Computed values

* Ba2CeZrO6 [No. 123], +1.2% [110] uniaxial strain: PBEsol volume 16.1 Å³/atom
* Sn4GeSi7 [Cm], +1% uniaxial strain along [010]: PET-OMat-S (machine-learned potential) volume 25.6 Å³/atom
* LiTiIr2 [No. 225]: PET-OMAD-S (machine-learned potential) volume 13.2 Å³/atom
* ilmenite-type zinc metagermanate [No. 148], under biaxial strain of -0.5% in the (10-10) plane: PET-OMAD-S (machine-learned potential) volume 9.9 Å³/atom
* chalcopyrite magnesium silicon phosphide [No. 122], +1.6% [001] uniaxial strain: MACE-MPA-0 (machine-learned potential) volume 21.3 Å³/atom; vs lab value: unstrained MgSiP2 (I-42d): volume 20.65 Å³/atom (diffraction)
* SbNbTe4 [No. 187], under 4 GPa: PBE+D3(BJ) volume 25.2 Å³/atom
* InGaSb2 [No. 156], under biaxial strain of -2% in the (0001) plane: LDA volume 29.8 Å³/atom
* ScB5N6 [No. 155], under 1.5 GPa: PET-MAD-S 1.6+D3(BJ) (machine-learned potential) volume 9.3 Å³/atom
* Ga2AlAs3 [No. 44], under biaxial strain of -0.75% in the (001) plane: r2SCAN volume 22.6 Å³/atom
* Ti3GeO8 [P3m1], +2% biaxial strain in the (11-20) plane: rigid-ion Morse (force field) volume 23.0 Å³/atom
* AgInCl4 [No. 12], under biaxial strain of -0.75% in the (100) plane: PBE+D3(BJ) volume 24.8 Å³/atom
* Ag3SnP7 [No. 11], under biaxial strain of +1% in the (001) plane: PBEsol volume 19.7 Å³/atom; vs lab value: unstrained Ag3SnP7 (P21/m): volume 19.82 Å³/atom (diffraction)
* Ge3Si3N8 [No. 6], -1% [001] uniaxial strain: PBEsol volume 11.3 Å³/atom
* MnNiTe2 [No. 160]: rev-vdW-DF2 volume 23.1 Å³/atom
* InAlP2 [No. 160]: GFN1-xTB (tight binding) volume 23.9 Å³/atom
* Fe7Co5Ni2 [No. 10], under biaxial strain of -1% in the (001) plane: PBEsol volume 10.9 Å³/atom
* Na2HfMoO6 [No. 146]: PBEsol volume 11.9 Å³/atom
* MnFeNi2 [Pmmm]: SevenNet-0 (machine-learned potential) (remark: not the ground state) volume 11.4 Å³/atom
* Sr3Ti2SnO9 [No. 123]: rigid-ion Morse (force field) volume 12.5 Å³/atom
* CsLuHf2O6 [No. 25]: MACE-MPA-0 (machine-learned potential) volume 15.4 Å³/atom
* LiAgCO3 [Cc]: revPBE volume 12.5 Å³/atom
* MgCd3Zn4O8 [P3m1], +0.75% biaxial strain in the (0001) plane: CHGNet 0.3.0 (machine-learned potential) volume 14.2 Å³/atom
* Ge2N2O [Cmc21]: PBEsol volume 13.8 Å³/atom; vs lab value: volume 13.68 Å³/atom (diffraction)
* klockmannite CuSe [P63/mmc]: PBEsol volume 19.5 Å³/atom; vs lab value: volume 19.31 Å³/atom (diffraction)
* Ta2CGe [No. 166]: PBEsol volume 14.2 Å³/atom
* V3Co2NiSi3 [No. 156]: r2SCAN volume 13.3 Å³/atom
* L10 TiGa [No. 123], +2.4% [001] uniaxial strain: PBEsol volume 15.2 Å³/atom
* ErTlSe2 [R-3m]: PET-OMat-S (machine-learned potential) volume 29.1 Å³/atom
* TiPtSi [F-43m], at 16 GPa: r2SCAN volume 15.6 Å³/atom
* Sn2HfGeN4 [No. 8], +2.25% [100] uniaxial strain: PBE volume 16.0 Å³/atom
* CSi2O6 [No. 21]: PBEsol volume 11.6 Å³/atom
* RuWNiAl [F-43m]: PBEsol volume 13.2 Å³/atom